First-principles data

crystal; symmetry; case; functional; remark; result; lab value
Ga3P2As; C222; -; PBEsol+D3; -; computed Eg 1.24 eV; -
yttrium niobate (YNbO₄); #12; -; PET-OMAD-S+D3(BJ) (machine-learned potential); -; volume per atom 14.9 Å^3/atom; YNbO4 (C2/c): volume 12.22 Å³/atom (diffraction)
YVO4; I41/amd; -3% biaxial strain in the (001) plane; TM; -; volume per atom 12.8 Å^3/atom; unstrained YVO4 (I41/amd): volume 13.28 Å³/atom (diffraction)
N1 Sc1 Zr1; #156; -; HSE06; -; elastic modulus C44 -6.51 GPa; -
Cl2 Li1 O4 Sb3; #38; +1% (100) biaxial strain; HSE06; -; "longest Li bond length in the first coordination shell 2.067 Å; perpendicular strain ε⊥ along the (100) normal -0.151 %"; -
Ir3 O8 W1; #71; -; HSE12; -; highest spin moment of any atom 0.371 μ_B; -
GaAl3P3Sb; P3m1; -; PBE0; -; computed Eg^dir 1.230 eV; -
NiSe; Fm-3m; -; PBEsol; -; E_f -0.17 eV atom⁻¹; NiSe (phase not stated): formation enthalpy -14.1 kcal/mol (298 K)
Ba1 Cu1 Sn1; #44; -; PET-OMat-S (machine-learned potential); -; incompressibility 37 GPa; -
Co1 Ge2 Ni4 Pd1 Pt2 Si2; #107; -; HSE06; -; E_f -0.51 eV atom⁻¹; -
Cu2 Pd1; #139; -; r2SCAN; -; "basal-plane ρλ 10.77 10⁻¹⁶ Ω m²; c-axis resistivity scaling figure of merit (ρ0λ) 8.913 10⁻¹⁶ Ω m²"; -
Ni1 Pt3; #221; cell parameters taken from TaPt₃; HSE06; "doubtful; without LO-TO splitting"; highest-frequency Γ mode without LO–TO splitting 164 cm-1; -
Ce1 O8 Sn3; #221; -; PBEsol; -; volume per atom 11.6 Å^3/atom; -
CdZn4S3Te2; R3m; at 4 GPa; Stillinger-Weber (force field); -; volume per atom 23.3 Å^3/atom; -
Co1 Ir7; #225; -; PBEsol+SOC; -; "density of states N(E) averaged over approximately EF ± 0.2 eV 1.220 states/eV per atom; highest spin moment of any atom 1.566 μ_B; maximum absolute local orbital moment 0.077 μ_B"; -
Rh1 Ta2 W1; #225; -; HSE06; -; incompressibility 261 GPa; -